BEEF-vdW gives WNb4 in P-1 a volume of 17.7 Å³/atom.
rev-vdW-DF2 predicts that AgPbAsO4 in P-1, #2 (remark: doubtful: it includes the strain energy of another functional's geometry) has a formation energy of -1.17 eV/atom.
r2SCAN gives ordered Zr0.25Ti0.75Si in Cm, #8 a lowest optical phonon at the zone centre (negative if imaginary) of 162.6 cm⁻¹.
SOGGA gives NbReSSe3 in P3m1, #156 a magnetic moment of 0.02 μB/atom.
Measurements on unstrained CaF2 (fluorite, Fm-3m) find a highest zone-centre phonon of 320 cm⁻¹ (Raman spectroscopy). r2SCAN predicts that alpha-CaF2 (+3.38% shear, axes [001] and [110]) (remark: without LO-TO splitting) has a highest zone-center phonon of 331 cm-1.
r²SCANh gives LaZr2NbO8 in I-4, #82 a calculated smallest direct gap of 5.081 eV.
PBEsol predicts that SnTi2CGe2 in I-4m2 has a formation energy of 0.10 eV/atom.
r²SCAN+rVV10+SOC gives FrCsAt2 in P4/mmm, #123 (+1.6% equibiaxial strain in (001)) an energy relative to the unstrained cell of 2.058 meV/atom and a mean in-plane stress, positive in tension of 0.395 GPa.